r²SCAN+U+rVV10 gives Ca2 O8 Pt3 [C2/m, monoclinic] a formation energy of -1.6 eV/atom.
r²SCAN predicts that orthorhombic perovskite SrTcO₃ [Pnma, orthorhombic] has a largest atomic moment of 1.50 μB, a magnetisation of 0.00 T and a lead of parallel spins over the best other order of -349 meV per magnetic atom. When it is measured, the ordered moment is 1.9 μB (perovskite, powder, for Tc, earlier experiment).
GGA-PBE predicts that Rh5 Y1 [F4̄3m, cubic] has a bulk modulus of 144 GPa.
r²SCAN+U predicts that Fe2SiO4F [C2/c] has a largest altermagnetic splitting of 0.72 eV, a mean altermagnetic splitting of 0.261 eV and a lead of the best altermagnetic order over the best other of 8.4 meV per magnetic atom.
r²SCANh gives PbF2 [Fm-3m] a theoretical band gap of 5.7 eV. Experiment gives it a band gap of 5.0 eV (cubic).
HSE predicts that Bi2 Cl9 Fr3 [R3m, rhombohedral] has a theoretical least direct gap of 4.60 eV.
r²SCAN+rVV10 gives I2 Nb4 O9 [C2/m, monoclinic] a net magnetic moment of 0.0 μB/atom.
r²SCAN predicts that CdZnCr4S8 [F-43m] has a theoretical band gap of 1.1 eV.